Computed values

Formula & Space group & System & lab value & Functional & Remark & Result \\
\hline
marcasite-type ruthenium diarsenide & Pnnm & - & a = 5.41, b = 6.17 Å (on the paper's own axes), density = 8.364 g/cm³ (loellingite, 298 K) & r²SCAN & - & unit-cell edge length a 5.436 Å; unit-cell parameter b 6.202 Å; c-axis lattice parameter 3.001 Å; volumetric mass density 8.236 g cm⁻³; mean nearest-neighbor separation 2.456 Å \\
Ta₃SnS₆ & P6₃/mcm & -0.8% biaxial strain in the (11-20) plane & - & GGA-PBEsol & - & strain perpendicular to the (112̄0) plane 0.340 % \\
ScInAl₂N₄ & I4̄ & -3% biaxial strain in the (001) plane, other dimensions held & - & GGA-PBEsol & without LO-TO splitting & highest phonon wavenumber at q = 0 (without LO–TO splitting) 747 cm⁻¹ \\
SnCdSe₂ & P4/mmm & on the lattice of SnGeSe2 & - & r²SCAN & - & computed E_gap 0.00 eV \\
CrGeTe₃ (chromium germanium tritelluride) & - & two-dimensional (2D) nanosheet, +2.4% biaxial strain in its plane & - & GGA-PBE & - & ionization potential 5.14 eV \\
GeSc₂Se₄ & - & two-dimensional (2D) nanosheet, +1.5% biaxial strain in its plane & - & vdW-DF-C09 & doubtful: the gap is so narrow that the bands may be crossed or inverted & computed lowest direct bandgap 0.553 eV \\
InAl₂N₃ & Cm & -1.2% biaxial strain in the (010) plane & - & GGA-PBE & - & computed lowest direct bandgap 1.945 eV \\
GeHfO₄ & P2₁ & - & - & SevenNet-0 (machine-learned potential) & - & ΔHf -2.53 eV per atom \\
Ce3Tl & Pm-3m & +2% biaxial strain in the (001) plane & - & r²SCAN & - & N(E) within ~0.2 eV of EF 1.651 states/eV per atom; average Fermi velocity 0.971 10⁵ m/s; spin polarization near the Fermi level 70.26 %; maximum spin magnetic moment on a single atom 1.321 μB \\
Ga₃NAs₂ & Imm2 & - & - & PET-MAD-S 1.6 (machine-learned potential) & - & modulus of rigidity (Hill average) 53.35 GPa; Hill-averaged Young's modulus 133.0 GPa \\
WFeCo2P2 & Pmc21 & - & - & GGA-PBE & - & N(E) within ~0.4 eV of EF 0.749 states/eV per atom; spin polarization near the Fermi level -11.31 %; maximum spin magnetic moment on a single atom 2.011 μB \\
rock-salt hafnium(III) nitride & - & at 2 GPa & - & PBEsol+SOC & - & N(E) within ~0.2 eV of EF 0.295 states/eV per atom; average Fermi velocity 10.94 10⁵ m/s \\
face-centered cubic palladium & - & - & - & revPBE & - & N(E) within ~0.2 eV of EF 2.114 states/eV per atom; average Fermi velocity 2.923 10⁵ m/s \\
YRh₂Ge₂ & I4/mmm & - & - & GGA-PBEsol & - & ΔHf -0.93 eV per atom \\
TaWS2Se2 & P3m1 & - & - & vdW-DF-C09 & doubtful: the average over energy may be far from the value at the Fermi level itself, and can even change the other way & N(E) within ~0.2 eV of EF 0.442 states/eV per atom \\
Pb2HfTaO6 & P4/mmm & - & - & GGA-PBE & - & N(E) within ~0.2 eV of EF 0.332 states/eV per atom \\